We ran r²SCAN on Fe$_2$Mn$_5$S$_8$ (P2) and found that its formation energy is -0.90 eV atom⁻¹.

When NiPd2Cu (P4/mmm) is calculated with GGA-PBEsol, the formation energy is -0.02 eV atom⁻¹.

When CoGaSe$_3$ (C2/c) is calculated with r2SCAN+rVV10, the formation energy is -0.44 eV atom⁻¹.

We ran r²SCAN on Co$_9$DyLu$_2$ (R$\bar{3}$m) and found that its formation energy is -0.15 eV atom⁻¹.

We ran r²SCAN on NbFe4Ru2Al5 (P2/m) and found that its formation energy is -0.37 eV atom⁻¹.

When Ir2Cu2AgZn4Al (R-3m) is calculated with r2SCAN+rVV10, the formation energy is -0.26 eV atom⁻¹.

When AgFe$_2$Ge (P$\bar{3}$) is calculated with r²SCAN, the formation energy is -0.01 eV atom⁻¹.

When CuGeO3 (Cc) is calculated with r2SCAN+U, the formation energy is -1.35 eV atom⁻¹.

When FeLiRh$_2$ (Fm$\bar{3}$m) is calculated with r²SCAN, the formation energy is -0.20 eV atom⁻¹.

We ran r2SCAN+rVV10 on vanadium pentoxide (P2$_1$/c) and found that its formation energy is -2.43 eV atom⁻¹. When V2O5 (Pmmn) is measured, the formation enthalpy is -1559 kJ/mol (298 K).

We ran r²SCAN on MnRu$_3$Si$_4$ (P2$_1$) and found that its formation energy is -0.58 eV atom⁻¹.

When O$_4$OsRb (I4$_1$/amd) is calculated with r²SCAN, the formation energy is -1.37 eV atom⁻¹.

We ran r2SCAN+U+rVV10 on Cl$_6$Fr$_4$Mn (P4/m) and found that its formation energy is -2.06 eV atom⁻¹.

When GeSb$_2$Se$_7$ (P1) is calculated with r2SCAN+rVV10, the formation energy is -0.17 eV atom⁻¹.

We ran r2SCAN+rVV10 on O$_5$SbY$_2$ (P2$_1$/m) and found that its formation energy is -3.11 eV atom⁻¹.

When pyrite-type NiS2 (Pa-3) is calculated with r²SCAN, the formation energy is -0.43 eV atom⁻¹. In the lab, it shows a formation enthalpy of -131.4 kJ/mol (298 K).

We ran r²SCAN on MnS$_4$Zr$_2$ (Fd$\bar{3}$m) and found that its formation energy is -1.60 eV atom⁻¹.

When P$_2$Se$_6$Sr (P$\bar{1}$) is calculated with r²SCAN, the formation energy is -0.54 eV atom⁻¹.

When BaIr$_3$La$_5$ (C2/m) is calculated with r²SCAN, the formation energy is -0.63 eV atom⁻¹.

We ran r²SCAN on Fe3Al (Fm-3m) and found that its formation energy is -0.14 eV atom⁻¹. When Fe3Al (Fm-3m) is measured, the formation enthalpy is -78 kJ/mol (assessed experimental data).

We ran r²SCAN on HfMo$_2$O$_5$ (Cc) and found that its formation energy is -2.51 eV atom⁻¹.

When HNO$_3$Si$_2$ (P3$_1$) is calculated with r2SCAN+rVV10, the formation energy is -2.26 eV atom⁻¹.

We ran r2SCAN+rVV10 on Co$_2$CrGe Heusler alloy and found that its formation energy is -0.12 eV atom⁻¹.

We ran r2SCAN+U on O$_8$V$_5$ (Pbca) and found that its formation energy is -2.48 eV atom⁻¹.

When TiMn2GaC2 (P63/mmc) is calculated with r²SCAN, the formation energy is -0.44 eV atom⁻¹.

We ran r²SCAN on H$_6$SrTi$_2$ (Cm) and found that its formation energy is -0.53 eV atom⁻¹.

When SmAlSF4 (C2/m) is calculated with r2SCAN+rVV10, the formation energy is -3.53 eV atom⁻¹.

When LaO$_5$ScSr$_2$ (C2) is calculated with r²SCAN, the formation energy is -3.41 eV atom⁻¹.

When Ca3SnO4 (Amm2) is calculated with r²SCAN, the formation energy is -2.74 eV atom⁻¹.

We ran r²SCAN on strontium oxide (Pa$\bar{3}$) and found that its formation energy is -2.69 eV atom⁻¹. In experiments on SrO (Fm-3m), the formation enthalpy is -592 kJ/mol, or -3.068 eV/atom (298 K, Kubaschewski thermochemical tables).

When CuMgCrTe3 (P3m1) is calculated with r2SCAN+rVV10, the formation energy is -0.49 eV atom⁻¹.

When CoBTe3 (P21) is calculated with r2SCAN+rVV10, the formation energy is -0.05 eV atom⁻¹.